Computed values

At the PBE+D3(BJ) level, In3GaTe2Se2 in Cm (remark: doubtful: the gap is so narrow that the bands may be inverted) shows a CBM effective mass of 0.08 m_0. At the PBEsol level, As2CuLi2Tl in R3m, no. 160 (pressure: 10 GPa) shows a unit cell dimension a of 4.079 Å, a c-axis lattice parameter of 20.49 Å, a calculated density of 7.285 g/cm^3 and a mean nearest-neighbor separation of 2.427 Å. At the HSE06@PBE level, magnesium oxide (+3% (001) biaxial strain) shows a calculated minimum direct energy gap of 6.019 eV. In experiments on unstrained MgO (Fm-3m), the band gap is 7.8 eV (direct). According to LDA, BiSb7 in R3m, no. 160 has a lowest ω_opt(Γ) (< 0 if imaginary) of 37.71 cm-1. At the PBE+D3(BJ) level, BrCu2P in P-6m2, no. 187 (pressure: 4 GPa) shows a volumetric strain of -7.419 %. According to GW (G0W0@PBE), MgScTe2I in I-4m2 has a calculated band-gap energy of 1.98 eV. At the r²SCAN level, Ag3P7Pb in P21/m, no. 11 shows a mean distance d_avg of the 6 nearest atoms from the Pb site of 2.882 Å. According to MS2, zirconium nitride in P63/mmc, no. 194 has a heat of formation of -1.84 eV/atom. In experiments on ZrN (Fm-3m), the formation enthalpy is -87 kcal/mol (298 K). At the PBEsol level, BaSn in Cmcm, no. 63 shows a N(E) within ~0.2 eV of EF of 0.411 states/eV per atom and a Fermi velocity averaged over the Fermi surface of 3.343 10⁵ m/s. At the PBEsol level, lanthanum oxyiodide in P4/nmm, no. 129 shows an atomic volume of 25.9 Å3/atom. Experiment gives it a volume of 26.12 Å³/atom (diffraction). According to PBEsol, CoNiSb6 in C2/m, no. 12 (+1% (001) biaxial strain) has a total energy per atom referenced to zero strain of 2.508 meV/atom and a direction-averaged in-plane stress σip (positive for tension) of 1.544 GPa. At the PBE level, aluminum antimonide in R-3m, no. 166 (remark: doubtful: the k-mesh, or the interpolation on it, may be too coarse) shows an atomic volume of 23.1 Å3/atom. In experiments on AlSb (F-43m), the volume is 28.86 Å³/atom (diffraction).